1. PbCdP2 in I-42d, lattice fixed to that of CdGeP2: r2SCAN+SOC computed E_gap 0.35 eV
2. Ba2ZrGeO6 in Fm-3m: r2SCAN meta-GGA computed E_gap 4.39 eV
3. AlGa6P5As2 in R3m, lattice fixed to that of In6AlP5As2: HSE12 computed E_gap 0.90 eV
4. Ti3Nb2HfN6 in P312: HSE06 hybrid DFT computed E_gap 0.00 eV
5. NiCs2F5 in P4/mmm, under uniaxial strain of -2.4% in the [001] direction: sX-LDA computed E_gap 3.40 eV
6. ordered Mg0.75Zn0.25O in P4/nmm: HSE06 hybrid DFT computed E_gap 4.46 eV
7. GaIn2AsPSb in Cm, under +2.25% shear between [100] and [010]: SOGGA computed E_gap 0.00 eV
8. ZnTiO3 in Cmc21: HSE06 hybrid DFT computed E_gap 4.06 eV; vs experimental value: ZnTiO3 (R-3): band gap = 3.06 eV
9. fluorite-type LaH2 in Fm-3m, +3% biaxial strain in the (110) plane: HSE06 hybrid DFT computed E_gap 0.00 eV; vs experimental value: unstrained LaH2 (Fm-3m): band gap = 0 eV (metallic, no gap)
10. NiBa3O4 in R-3c, +2.4% strain along [11-20], no Poisson relaxation: HSE06 hybrid DFT computed E_gap 3.54 eV
11. Mg2GeO4 in P-3m1: GGA-PBEsol computed E_gap 3.44 eV; vs experimental value: Mg2GeO4 (spinel, Fd-3m): optical gap = 5.1 eV (film, spectroscopic ellipsometry)
12. NaH in P63/mmc: optB88-vdW computed E_gap 0.98 eV